Computed values

When Heusler TiFe2Ge is calculated with r2SCAN+SOC, the calculated Eg is 0.5 eV.
When NiNb2O6 (nickel(II) niobate) (space group P-421m, no. 113) is calculated with DFT (PBEsol), the net magnetic moment μ is 0.2 μB/atom.
We ran MACE-MPA-0 (machine-learned potential) on Sc3CuO (space group Cmcm, no. 63) (at 4.5 GPa) and found that its average volume per atom is 16 Å^3/atom.
We ran PET-MAD-S 1.6 (machine-learned potential) on K2RbAsF6 (space group Fm-3m) and found that its average volume per atom is 20 Å^3/atom.
We ran DFT (PBEsol) on LuScSb (space group I4/mmm, no. 139) and found that its bulk modulus is 77 GPa.
We ran DFT (r2SCAN) on HfMnSe4 (space group C2/m) and found that its near-Fermi-level density of states (DOS, window half-width ≈ 0.2 eV) is 0.223 states/eV per atom, its spin polarization P close to the Fermi level is 65.77 % and its maximum atom-resolved spin moment is 3.454 Bohr magnetons.
When Pb2LaTaO6 (space group R-3, no. 148) is calculated with hybrid DFT (HSE06), the bulk modulus is 96 GPa.
When PtSe2 (platinum(IV) selenide) (space group P21/c, no. 14) is calculated with PET-OMAD-S (machine-learned potential) (remark: doubtful: it includes the strain energy of another functional's geometry), the E_form is -0.3 eV atom⁻¹.
When TaTiVWS8 (space group P2/m, no. 10) is calculated with r2SCAN+D3(BJ), the net magnetic moment μ is 0.1 μB/atom.
We ran evGW0@r2SCAN on C4H12I4N2 (space group P-1, no. 2) and found that its calculated Eg is 4.1 eV.
We ran PET-OMat-S (machine-learned potential) on PdCu2Si (space group P4/mmm, no. 123) and found that its Voigt–Reuss–Hill shear modulus is 36.08 GPa, its Hill Young's modulus EH is 100.4 GPa, its relative total energy (I4/mmm phase taken as zero) is 14.46 meV atom⁻¹ and its Poisson's ratio (Voigt–Reuss–Hill average) is 0.392.
When cubic barium metastannate is calculated with MS2 (remark: doubtful), the hole effective mass (harmonic mean over directions) is 0.999 m0.
When body-centered cubic metallic silver (+2.4% uniaxial strain along [001]) is calculated with MACE-MPA-0 (machine-learned potential), the energy difference ΔE with respect to the unstrained lattice is -0.304 meV atom⁻¹ and the uniaxial stress (+ tensile, − compressive) is -0.265 GPa.
When SrSnO3 (space group Imma) (+2.4% uniaxial strain along [010]) is calculated with DD-PBE0, the calculated Eg is 3.8 eV. Experiment gives unstrained SrSnO3 (perovskite, Pnma) an optical gap of 4.06 eV.
We ran hybrid DFT (HSE06) on Mg6TiO8 (space group Fm-3m) (+2% uniaxial strain along [001]) and found that its average volume per atom is 10 Å^3/atom.
We ran WC on fct iron platinum (at 2 GPa) and found that its average volume per atom is 13 Å^3/atom. In the lab, FePt (P4/mmm) at ambient pressure shows a volume of 13.80 Å³/atom (diffraction).
We ran DFT (r2SCAN) on BaYAgSe3 (space group Cmcm) (+1% biaxial strain in the (001) plane) and found that its energy difference ΔE with respect to the unstrained lattice is 1.612 meV atom⁻¹ and its mean biaxial stress (tension positive) is 0.985 GPa.
We ran hybrid DFT (HSE06) on MnPtSe3S (space group Pm, no. 6) (spins parallel) and found that its net magnetic moment μ is 0.5 μB/atom.
We ran DFT (r2SCAN) on zinc aluminate spinel (space group Fd-3m, no. 227) (+1.5% shear strain between [001] and [110]) and found that its energy difference ΔE with respect to the unstrained lattice is 0.998 meV atom⁻¹ and its shear stress τ is 2.267 GPa.
When CaAlSbS (space group R3m, no. 160) is calculated with DFT (r2SCAN), the CBM effective mass is 0.81 m0.
We ran HISS on YPd5Al4 (space group P4/mmm) (-1.5% uniaxial strain along [100]) and found that its near-Fermi-level density of states (DOS, window half-width ≈ 0.2 eV) is 0.301 states/eV per atom.
We ran HSEsol on Mg2RuFeO6 (space group R3, no. 146) (R3 order with 23% unlike pairs) (remark: doubtful: the run may have ended in a false, metastable or unconverged electronic or spin state) and found that its maximum atom-resolved spin moment is 4.168 Bohr magnetons.
When Pb3Zn3S2Se4 (space group Cm, no. 8) is calculated with DFT (r2SCAN), the hole effective mass (harmonic mean over directions) is 0.587 m0.
When cubic perovskite calcium metastannate is calculated with DFT (PBEsol), the average volume per atom is 13 Å^3/atom. When CaSnO3 (Pm-3m) is measured, the volume is 10.97 Å³/atom (diffraction).